How well do first-principles methods describe C16H10Fe4O12S4 (P-1)?

Volume. Calculations give 13.43 Å³/atom with r2SCAN+rVV10. Measurements give 14.74 Å³/atom (293 K, diffraction).